Q: What does r2SCAN+rVV10 give for Bi₂ZrSnS₆ (P2₁/m)?
A: The mean atomic volume is 25.4 Å3/atom.

Task: estimate the r2SCAN+rVV10 result for rhombohedral antimony(III) selenide.
Answer: mean atomic volume 27.2 Å3/atom
Experimentally, Sb2Se3 (Pnma) has a volume of 27.09 Å³/atom (diffraction).

Task: estimate the DFT (r2SCAN) result for Ag₂CdO₄ (I4₁/a).
Answer: mean atomic volume 12.4 Å3/atom

Q: What does DFT (r2SCAN) give for Ba₄SnIr₂O₁₂ (R-3m)?
A: The mean atomic volume is 14.1 Å3/atom.